## SrCa2Zn4ON4 in R3m
r2SCAN results
E_form: -0.9 eV per atom

## Nb3SiO6F6 in Im-3m, (111) surface
r2SCAN results
vacuum work function: 6.0 eV

## K2Ag2US4 in C2/m
r2SCAN results
calculated Kane energy at the minimum direct band gap: 0.00 eV

## B-type samarium(III) oxide, temperature: 300
Boltzmann equation in PET-OMat, on a structure that the potential relaxed and DFT didn't results
mean frequency-normalised phonon linewidth at 300 K from MLIP-based Boltzmann transport: 15.55 %

## MnFeAl2 in Pmmm
r2SCAN results
magnetization M: 0.0 Bohr magnetons per atom
experimental value: MnFeAl2 (alloy, Pm-3m): saturation moment per atom 0.4725 μB (5 K, vibrating sample magnetometry)

## Ta3Te2 in I4/mmm
r²SCAN+rVV10 results
volume: 22 Å^3/atom

## BaLaTi2O5N in P1
Meep, on r²SCAN with the gap of HSE06 results
wire-grid extinction ratio (ER) at λ = 193 nm: 40.7 dB
wire grid polarizer transmission (193 nm): 27 %

## Mn2ZnAl6Sb6Te3 in R3, pH: 7
a Pourbaix diagram (r²SCAN+rVV10, with tabulated energies of ions and oxides) results
Pourbaix decomposition energy at pH 7 and 1.23 V: 5.39 eV per atom
atomic fraction lost to dissolution or gas evolution at pH 7 and 1.23 V (excluding O and H): 17 %
volume ratio of oxygen-containing solid products to the parent phase at pH 7 and 1.23 V: 1.0

## SrMg2As2 in P-3m1
r²SCAN+rVV10 results
incompressibility: 53 GPa

## SrMgOTe in P6_3mc
r2SCAN results
volume: 25 Å^3/atom

## YSc4O(150) slab in Cmcm
r²SCAN+rVV10 results
vacuum work function: 3.7 eV

## Ca3MgO(211) slab in Pm-3m
r2SCAN results
vacuum work function: 2.8 eV

## Zn2TeS in Cm
the Bethe-Salpeter equation for an X-ray absorption spectrum (on r²SCAN's bands) results
remark: at one of S's 2 sites
S K-edge XANES first-peak cross section (BSE): 0.29 Mb

## ReB in P-6m2
r²SCAN, harmonic results
r2SCAN wavenumber of the lowest Γ-point optical phonon (negative when imaginary): 581 1/cm
highest Γ-point phonon frequency without LO-TO splitting (r2SCAN): 611 1/cm
ω_min at cell-doubling q-points (r2SCAN, negative if imaginary): 143 1/cm
r2SCAN most negative phonon frequency (0 if no imaginary modes): 0 1/cm
ω_max (r2SCAN): 755 1/cm
mode-averaged phonon frequency ω_avg from the r2SCAN meta-GGA: 399 1/cm

## NaZnP in P4/nmm
HSE06 results
m*_DOS,h (HSE06): 1.37 m_e
HSE06 electron DOS mass: 0.47 m_e
Nv*K* for holes (HSE06): 4.9
smallest principal hole effective mass (HSE06): 0.34 m_e
largest principal hole effective mass (HSE06): 2.58 m_e
HSE06 minimum direct VB1–VB2 splitting near the VBM: 0.03 eV

## CsVW2S6 in P-62m
r²SCAN+rVV10 results
E_form: -1.1 eV per atom